DFT results

At the rev-vdW-DF2 level, GeBi3SbTe7 (P3m1) (-1.2% uniaxial strain along [11-20]) shows a calculated smallest direct gap of 0.323 eV.

According to HSE, orthorhombic Ta₃VS₁₀ (Amm2) has a calculated smallest direct gap of 1.091 eV.

According to r2SCAN+D3(BJ), tetragonal NaSr₂LaTi₄O₁₂ (P4̄2m) has a calculated smallest direct gap of 2.303 eV.

At the TPSS level, marcasite ruthenium diphosphide (+2% uniaxial strain along [100]) shows a calculated smallest direct gap of 0.958 eV.

Experimentally, unstrained Si3N4 (c (cubic), Fd-3m) has a band gap of 4.8 eV. At the HSE06@PBE level, β-Si3N4 (P63/m) (-0.75% biaxial strain in the (0001) plane) shows a calculated smallest direct gap of 5.898 eV.

According to HSE, orthorhombic SnGeSi₂O₈ (Immm) (+4.5% shear strain between [001] and [100]) has a calculated smallest direct gap of 4.394 eV.

At the GGA-PBEsol level, hexagonal WMoS₂Te₂ (P6̄m2) (remark: doubtful: the gap is so narrow that the bands may be crossed or inverted) shows a calculated smallest direct gap of 0.393 eV.

Measurements on KF (Fm-3m) find a band gap of 10.7 eV (rocksalt). According to PBE0, B1 potassium fluoride has a calculated smallest direct gap of 9.022 eV.

According to GLLB-SC, trigonal Sc₂Ge₂S₅ (P3̄m1) has a calculated smallest direct gap of 1.555 eV.

At the r²SCAN level, trigonal ScBN₂ (P3m1) (on the lattice of AlBN2) shows a calculated smallest direct gap of 2.456 eV.

According to HSE06@PBE, cubic BaTaSbO₆ (F4̄3m) (on the lattice of SrTaSbO6) has a calculated smallest direct gap of 4.933 eV.

As measured, PbS0.5Se0.5 (alloy, Fm-3m) has a band gap of 0.33 eV (300 K). At the revPBE level, rhombohedral ordered PbS₀.₅Se₀.₅ (R3̄m) shows a calculated smallest direct gap of 0.344 eV.

Measurements on BN (hexagonal (layered), P63/mmc) find a smallest direct gap of 6.42 eV (film, 300 K, photocurrent excitation spectroscopy). According to GW (G₀W₀@PBE), wurtzite boron nitride (+3.38% shear strain between [1-100] and [11-20]) has a calculated smallest direct gap of 9.947 eV.

At the HSE level, cubic Li₄NBr (P4̄3m) shows a calculated smallest direct gap of 1.492 eV.

According to GGA-PBEsol, SrPbTi2O6 (I4mm) (-0.75% uniaxial strain along [100]) has a calculated smallest direct gap of 2.099 eV.

At the GW (G₀W₀@PBE) level, monoclinic InGaAlP₃ (Cm) (at 2 GPa) shows a calculated smallest direct gap of 2.345 eV.

In the lab, unstrained CdTe (F-43m) shows a band gap of 1.5 eV (bulk). At the GGA-PBEsol level, cubic cadmium telluride (-1% uniaxial strain along [111]) shows a calculated smallest direct gap of 0.613 eV.

At the HSE06@PBE level, Ruddlesden-Popper Sr₂HfO₄ (I4/mmm) (-1.6% biaxial strain in the (100) plane) shows a calculated smallest direct gap of 5.611 eV.

At the r²SCAN level, rhombohedral InScAsCl (R3m) (on the lattice of InGaAsCl) shows a calculated smallest direct gap of 0.704 eV.

According to HSE, tetragonal PbSnTi₂O₆ (P4/mmm) has a calculated smallest direct gap of 2.075 eV.

At the r²SCAN level, tetragonal Pb₂HfZrO₆ (P4mm) (-1.6% biaxial strain in the (110) plane) shows a calculated smallest direct gap of 2.880 eV.

According to HSE, rhombohedral MgInAlO₄ (R3m) has a calculated smallest direct gap of 4.257 eV.

At the HSE06@PBE level, triclinic ordered Si₂.₂₅Ge₀.₇₅N₄ (P1) shows a calculated smallest direct gap of 5.329 eV.

In the lab, unstrained KSrCO3F (P-6m2) shows an optical gap of 6.36 eV (single crystal, UV transmission cut-off wavelength). At the PBE0@PBE level, KSrCO3F (P-6m2) (+1% biaxial strain in the (11-20) plane) shows a calculated smallest direct gap of 6.564 eV.

At the LDA level, monoclinic NaLiY₂S₄ (Cm) shows a calculated smallest direct gap of 1.709 eV.

At the LDA level, cubic zirconium silicate (F4̄3m) (-1.5% biaxial strain in the (110) plane) shows a calculated smallest direct gap of 4.870 eV.

According to GGA-PBEsol, tetragonal CaPbZr₂O₆ (I4̄2m) has a calculated smallest direct gap of 3.312 eV.

In the lab, unstrained GaPO4 (P3121) shows a band gap of 7.1 eV. According to HSE06@PBE, alpha-gallium phosphate (+3.6% biaxial strain in the (0001) plane) has a calculated smallest direct gap of 6.802 eV.

At the HSEsol level, a two-dimensional crystal of GeSnS₂Se₂ (+1.2% uniaxial strain along a shortest lattice vector) shows a calculated smallest direct gap of 1.343 eV.

At the HSE06@PBE level, tetragonal Ca₂ZrSnO₆ (P4/mmm) shows a calculated smallest direct gap of 5.545 eV.

At the GGA-PBE level, orthorhombic PZT 50/50 (Pmm2) shows a calculated smallest direct gap of 2.636 eV.

At the GGA-PBE level, trigonal rubidium hexafluorostannate (P3̄m1) shows a calculated smallest direct gap of 5.204 eV.